Calculated properties

NbCu2Al [P4/mmm] | MACE-MPA-0 (machine-learned potential) | G_H: 61.07 GPa | isotropic Young's modulus in the Voigt–Reuss–Hill (VRH) scheme: 160.6 GPa | stiffness matrix element C11: 195.8 GPa | stiffness matrix element C12: 106.0 GPa | stiffness matrix element C13: 127.7 GPa | stiffness matrix element C33: 184.7 GPa
C2CdHgN4 [R-3m], 2 + 2 superlattice | DFT-HSE06 | mean atomic volume: 13.7 A^3/atom
CoNiSi3V [R3m] | DFT-PBEsol (remark: doubtful) | directional harmonic mean hole mass ⟨1/m_h*⟩⁻¹: 1.381 m_0
Ru2Ta5V5 [Pmmm], 1 + 1 superlattice | DFT-HSE06 | mean atomic volume: 15.1 A^3/atom
CaMgSbI, sheet, two layers, turned 180°, I over Ca | HSE06+D3 | calculated band-gap energy: 2.08 eV
silver aluminum disulfide [P3m1] | DD-RSH-CAM | calculated band-gap energy: 3.10 eV [experiment: AgAlS2 (I-42d): band gap = 3.13 eV (single crystal, room-temperature gap)]
U2SOTe2 [P21/m], 2 + 2 superlattice | DFT-PBEsol | calculated density: 9.831 g/cc | avg. NN distance r_NN: 2.665 Å | unit cell dimension a: 7.816 Å | cell parameter along the b axis: 3.953 Å | lattice constant c: 8.559 Å | angle between the a and c axes of the conventional cell: 95.38 °
CrCu3 [Pm-3m] | DFT-PBEsol (remark: not the ground state; doubtful) | formation energy: 0.28 eV/atom
BaLa2N2O2Sr [R3m], 2 + 2 superlattice | MACE-MPA-0+D3(BJ) (machine-learned potential) | mean atomic volume: 18.7 A^3/atom
MoWIrPt5 [Amm2], 1 + 1 superlattice | DFT (LDA) (remark: doubtful: it includes the strain energy of another functional's geometry) | formation energy: -0.23 eV/atom
Cu3Mg2Pd [R-3m] | MACE-MPA-0 (machine-learned potential) | mean atomic volume: 15.2 A^3/atom
delafossite CuScO2 [R-3m] | rigid-ion Morse (force field) | mean atomic volume: 12.7 A^3/atom [experiment: volume = 12.75 Å³/atom (diffraction)]
CuPSr [P-6m2] | HSE12 | stiffness matrix element C44: 35.05 GPa | Poisson's ratio ν_H in the Hill approximation: 0.212 | polycrystalline longitudinal sound velocity: 5.261 km s⁻¹ | shear sound speed (polycrystalline): 3.181 km s⁻¹ | elastic-constant Debye temperature T_D: 379.7 K
GeSeS [Pc], 1 + 1 superlattice | r²SCAN-L (remark: doubtful: it includes the strain energy of another functional's geometry) | formation energy: -0.33 eV/atom
molybdenum dinitride [P-6m2] | DFT-PBEsol | calculated band-gap energy: 1.04 eV
Al2AsP [P-6m2], 1 + 1 superlattice | LAK | D(E) averaged from about 0.4 eV below to about 0.4 eV above E_F: 0.170 states/eV per atom